First-principles data

When cubic BaCl2 (Fm-3m) is calculated with PBEsol, the V/N is 31 Å³/atom. Experiment gives it a volume of 32.95 Å³/atom (diffraction).